Computed values

formula; space group; functional; remark; highest optical phonon frequency at Γ [cm⁻¹]; observed
tetragonal YTaO₄; P4̄m2, tetragonal; SevenNet-l3i5 (machine-learned potential); without LO-TO splitting; 653; YTaO4 (C2/c): highest zone-centre phonon 825 cm⁻¹ (powder, Raman at room temperature)